Computed values

1. Tl2CoF4 (space group I4/mmm): r²SCAN net magnetization 0.00 μ_B/atom
2. Na2ZnS2 (space group Ibam), element: Na, temperature: 600, vacancies: 2: PET-MAD, by classical dynamics (remark: perhaps an upper limit) base-10 logarithm of the sodium tracer diffusivity D* (or its upper bound) at 600 K and 2% vacancies on the Na sublattice, by MD using a universal MLIP -5.99 cm²/s
3. U3Pd3Sb4 (space group I-43d): GGA-PBE net magnetization 0.60 μ_B/atom
4. WIr5P (space group P4/mmm): r²SCAN formation energy -0.40 eV per atom
5. Rb2PdI3Br (space group Amm2): r²SCAN+rVV10 mass density 4.21 g/cm^3, ΔE vs. competing phases 32 meV atom⁻¹, cohesion energy 2.85 eV per atom
6. LuBiWO6 (space group Cc): HSE net magnetization 0.00 μ_B/atom
7. P5N5Cl10 (space group P1): r²SCAN+D4 atomic volume 24.2 Å³/atom [expt.: P5N5Cl10 (Pnma): volume = 22.48 Å³/atom (120 K, diffraction)]
8. YMgIr4B4 (space group F222), spin-paired calculation: r²SCAN modulus of rigidity (G) 50 GPa, Young's modulus (Y) 139 GPa